Simulation summary

crystal & symmetry & case & functional & remark & result & expt. \\
\hline
tetragonal Zn$_3$Ge$_7$P$_6$ & #115 & - & DFT-HSE06 & - & calculated least direct gap 0.57 eV & - \\
monoclinic KLa$_6$Hf$_{10}$Se$_6$S$_{20}$ & #12 & - & DFT-r2SCAN & - & density 5.77 g/cm³; cohesive energy 5.79 eV/atom; states at Fermi level 0.298 per eV per atom & - \\
t-lithium manganese(III) oxide & - & - & DFT-HSE06 & - & calculated band gap 3.56 eV & - \\
SrZnO2 & Pnma & - & DFT-r2SCAN & - & density 5.59 g/cm³; energy above competing phases -13 meV/atom; cohesive energy 4.56 eV/atom & - \\
trigonal ordered Ga$_{0.5}$Al$_{0.5}$N & #156 & - & an optimally tuned hybrid (PBE-based) & - & tuned share of exact exchange at short range 28.3 %; spread of the Wannier function that it's tuned on 1.32 Å² & - \\
tetragonal Ca$_7$CuW$_8$O$_{32}$ & #81 & - & r²SCAN+U+rVV10 & - & volume 12.5 Å³ per atom & - \\
BaAl2Te4 & Cccm & (001) surface & r²SCAN+rVV10 & - & surface energy 0.45 J/m² & - \\
rhombohedral LaAuO$_2$ & #166 & - & DFT-r2SCAN & with spin-orbit coupling & energy above competing phases 75 meV/atom & - \\
rhombohedral rubidium germanium iodide & #160 & - & r²SCAN+rVV10 & - & magnetic moment 0.00 μB per atom & - \\
monoclinic LiMnPd$_{14}$S$_{16}$ & #8 & (12-1)-oriented surface & DFT-r2SCAN & - & surface energy 0.88 J/m² & - \\
AlBO3 & C2/c & - & r²SCAN+rVV10 & - & volume 7.4 Å³ per atom & AlBO3 (R-3c): volume 7.91 Å³/atom (diffraction) \\
monoclinic ordered CoSe$_{0.5}$S$_{1.5}$ & #6 & - & the study of a magnetic slab (r²SCAN) & - & rise of the most magnetic element's moment at the face -0.41 μB & - \\
triclinic ordered LiSr$_{0.75}$Ca$_{0.25}$Ga$_{0.5}$Al$_{0.5}$N$_2$ & #2 & - & DFT-r2SCAN & - & magnetic moment 0.00 μB per atom & - \\
orthorhombic MgSc$_2$ZrO$_6$ & #73 & - & DFT-r2SCAN & - & volume 11.9 Å³ per atom & - \\
triclinic Li$_4$Pr$_4$OsMo$_7$O$_{32}$ & #1 & - & r²SCANh & 4f levels left out & calculated band gap with spin-orbit coupling 1.66 eV & - \\
trigonal Hf$_{35}$TlSn$_3$GeC$_{28}$Sb$_{10}$ & #143 & - & DFT-r2SCAN & - & magnetic moment 0.00 μB per atom & - \\
BaW3N6 & P-62m & - & DFT-r2SCAN & - & volume 14.9 Å³ per atom & - \\
orthorhombic BaLu$_2$S$_4$ & #63 & - & DFT-HSE06 & - & calculated least direct gap 2.49 eV; calculated band gap with spin-orbit coupling 2.16 eV & - \\
tetragonal CuAlPo$_2$ & #122 & - & r²SCAN+rVV10 & - & density 7.01 g/cm³; energy above competing phases 90 meV/atom; cohesive energy 3.29 eV/atom & - \\
trigonal BaPb$_8$V$_6$O$_{24}$ & #164 & - & DFT-r2SCAN & - & density 7.23 g/cm³; energy above competing phases 18 meV/atom; cohesive energy 5.26 eV/atom & - \\
orthorhombic zirconium monosilicide & #65 & - & DFT-r2SCAN & - & formation energy -0.66 eV per atom & ZrSi (phase not stated): formation enthalpy -35.5 kcal/mol (298 K) \\
trigonal Hf$_2$Zr$_2$Hg$_2$C$_3$ & #164 & (0001)-oriented surface & DFT-PBEsol & - & work function 4.21 eV & - \\
tetragonal BeZnSi$_2$As$_4$ & #121 & - & DFT-r2SCAN & - & calculated band gap 0.80 eV & - \\
Cu(BF4)F2 & P21/c & (100) surface & r²SCAN+rVV10 & - & semilocal electron affinity 10.00 eV; semilocal ionisation energy 11.16 eV & - \\